{"formula": "ZnO (zinc oxide)", "case": "pressure: 4 GPa", "lab value": "ZnO (P63mc) at ambient pressure: thermal conductivity 54 W/(m K) (single crystal, along c, 300 K); ZnO (wurtzite, P63mc) at ambient pressure: thermal conductivity 60 W/(m K) (300 K), thermal conductivity 60 W/(m K) (in the basal plane)", "xc": "GGA-PBEsol", "lowest q = 0 optical phonon frequency ν_opt (minus sign if imaginary) [cm⁻¹]": 89.28, "average κ_L at 300 K [W/(m K)]": 45.57, "κ_lat ⊥ c at 300 K [W/(m K)]": 42.33, "lattice thermal conductivity κ_L along c at 300 K [W/(m K)]": 52.03, "mean κ_lat of the monoisotopic crystal at T = 300 K [W/(m K)]": 51.27}
{"formula": "zinc-blende CdSe", "sg": "F-43m", "case": "-0.8% uniaxial strain along [001]", "lab value": "CdSe (F-43m): Young's modulus 53 GPa (film, on GaSb (211)B substrate, nanoindentation); unstrained CdSe (P63mc): hole mass 0.6 m_e (density-of-states), shear modulus 15.3 GPa", "xc": "GGA-PBEsol", "hole effective mass (harmonic mean over directions) [m₀]": 0.120, "polycrystalline shear modulus in the Voigt-Reuss-Hill approximation [GPa]": 15.31, "Hill Young's modulus E_H [GPa]": 41.86, "ΔE vs. the undeformed cell [meV/atom]": 0.148, "axial stress under uniaxial loading (tensile positive) [GPa]": -0.165}
{"formula": "Cu2O", "sg": "Pn-3m", "case": "at 5 GPa", "lab value": "Cu2O (Pn-3m) at ambient pressure: volume 12.96 Å³/atom (diffraction)", "xc": "rigid-ion Morse (force field)", "average volume per atom [Å³/atom]": 12.5}
{"formula": "wurtzite SiGe", "sg": "P63mc", "case": "+1.2% biaxial strain in the (0001) plane", "xc": "LDA", "average volume per atom [Å³/atom]": 21.0}